DFT results

[DFT (PBEsol)] Al10As2Sb5P3 in #6: hole mass (harmonic mean over directions) = 0.264 m_e, energy of mixing from Al5AsSb4 and Al5AsP4 in the R3m structure = 28.57 meV/atom
[HSE06 hybrid DFT] Hf4P2SeS3Cl2, free-standing 2D crystal (remark: doubtful): electron affinity = 4.93 eV
[r2SCAN meta-GGA] lanthanum yttriate (LaYO3) in #164, (11-20) facet, 5.6-Å-thick slab (remark: doubtful: the cell's symmetry or starting geometry may have kept it from a lower structure): calculated smallest direct gap = 2.891 eV
[DFT (PBE)] TiVZn6 in #123: lattice constant a = 3.866 Å, lattice constant c = 7.738 Å, density = 7.051 g/cm³, mean distance to the nearest neighbour = 2.711 Å, mean distance from Ti to its 12 nearest neighbours = 2.756 Å
[DFT (PBE)] (0001) 2H-metallic silver surface, 7.2-Å-thick slab (remark: doubtful): density of states within about 0.2 eV of the Fermi level = 0.307 states/eV per atom
[PBE0@PBE] orthorhombic germanium(II) sulfide in #62, free-standing 2D crystal, 2-layer: electron affinity = 2.86 eV; vs measured: GeS (Pnma): electron affinity = 4.11 eV (photoemission ionisation energy minus band gap)
[DFT (PBEsol)] SnSi7 in Pm: density of states within about 0.4 eV of the Fermi level = 0.067 states/eV per atom
[PET-OMAD-S (machine-learned potential)] ruthenium monosilicide (RuSi) in #166: volume = 12.3 Å³/atom